{"compound": "K3GeF7", "space_group": "P4/mbm, no. 127", "system": "gap: G0W0", "method": "the Bethe-Salpeter equation (on r²SCAN's bands)", "binding energy of the lowest singlet exciton by the Bethe-Salpeter equation [eV]": 1.406, "height of the first bright exciton above the lowest singlet [meV]": 0.000, "separation of the lowest singlet from the first that isn't dark [meV]": 0.000, "total oscillator strength of the first bright exciton [per nm³]": 0.67, "best-polarised oscillator strength of the first bright exciton [per nm³]": 1.0}
{"compound": "nepheline (NaAlSiO4)", "method": "r²SCAN+rVV10", "volume [Å³/atom]": 12, "measured": "volume 13.09 Å³/atom (diffraction)"}
{"compound": "CsPbF3 (cesium lead trifluoride)", "space_group": "R3c, no. 161", "method": "r2SCAN", "electronic permittivity by r2SCAN": 2.79}
{"compound": "RbGeSiH", "space_group": "Pmn21", "method": "r²SCAN with independent particles and r²SCAN's gap, where absorption reaches 1 per μm", "remark": "by direct transitions alone, 0.57 eV above the indirect gap", "photon energy at which absorption reaches 1 per μm [eV]": 1.88}